First-principles data

Task: estimate the DFT (PBEsol) result for TeO3 (R-3c) (biaxial ε∥ = -3%, (11-20) plane).
Answer: V/N 11.1 Å3/atom
Experimentally, unstrained TeO3 (R-3c) has a volume of 11.27 Å³/atom (diffraction).